With r²SCAN, we obtain for rhombohedral Bi2Pb4Te [R-3m, #166] an average volume per atom of 35.2 Å³/atom.
Calculations on MoO(OH) [R3m] with r2SCAN+U yield an average volume per atom of 10.5 Å³/atom.
Calculations on cubic Cu6O8Pb [Fm-3m, #225] with r2SCAN+U yield an average volume per atom of 13.2 Å³/atom.
With r²SCAN, we obtain for tetragonal Co2Ni2Pt [I4/mmm, #139] an average volume per atom of 11.8 Å³/atom.
Calculations on NbVB2C [R3m] with r²SCAN yield an average volume per atom of 9.2 Å³/atom.
Calculations on rhombohedral LaNaO6Pt2 [R3, #146] with r²SCAN yield an average volume per atom of 13.4 Å³/atom.
With HSE06, we obtain for trigonal MgNb2O8Tl4 [P-31m, #162] an average volume per atom of 21.3 Å³/atom.
Calculations on hexagonal MoSeTe [P63mc, #186] with r2SCAN+rVV10 yield an average volume per atom of 23.0 Å³/atom.
With r²SCAN, we obtain for tetragonal Br2InO4Y3 [P4/mmm, #123] an average volume per atom of 19.9 Å³/atom.
Calculations on trigonal AlBiTe2Zn2 [P3m1, #156] with r2SCAN+rVV10 yield an average volume per atom of 29.4 Å³/atom.
With r²SCAN, we obtain for monoclinic AgAl4Ga3S12Tl2 [P21, #4] an average volume per atom of 23.5 Å³/atom.
With r²SCAN, we obtain for cubic ClS3Y3 [Pm-3m, #221] an average volume per atom of 23.3 Å³/atom.
Calculations on trigonal In2SnTe3 [P-3m1, #164] with r2SCAN+rVV10 yield an average volume per atom of 30.5 Å³/atom.
With r²SCAN, we obtain for rhombohedral BeCo3Si4 [R3, #146] an average volume per atom of 10.6 Å³/atom.
Calculations on rhombohedral Se3Zr2 [R-3c, #167] with r²SCAN yield an average volume per atom of 24.3 Å³/atom.
With B3LYP, we obtain for trigonal Al2AuInLi2Pd2Ti3 [P3m1, #156] an average volume per atom of 18.4 Å³/atom.
Calculations on monoclinic As2RuSb2 [P21/c, #14] with r2SCAN+rVV10 yield an average volume per atom of 22.0 Å³/atom.
With r²SCAN, we obtain for Nd2Zn6Sn3 [P-62m] an average volume per atom of 21.2 Å³/atom.
With r²SCAN, we obtain for orthorhombic GdMn2O5 [Pbam, #55] an average volume per atom of 11.1 Å³/atom. In the lab, GdMn2O5 (Pbam) shows a volume of 11.14 Å³/atom (diffraction).
With r²SCAN, we obtain for monoclinic Bi8Mo2O24TeW [P21, #4] an average volume per atom of 13.7 Å³/atom.
Calculations on hexagonal Ni2Si with r²SCAN yield an average volume per atom of 10.7 Å³/atom. In experiments on Ni2Si (P63/mmc), the volume is 10.22 Å³/atom (diffraction).
With r2SCAN+D4, we obtain for rhombohedral Li2Se2 [R-3m, #166] an average volume per atom of 22.8 Å³/atom.
Calculations on orthorhombic Au3Si12Sr8 [Cmm2, #35] with r²SCAN yield an average volume per atom of 24.4 Å³/atom.
With r2SCAN+rVV10, we obtain for trigonal In7S7Se2 [P-3m1, #164] an average volume per atom of 25.7 Å³/atom.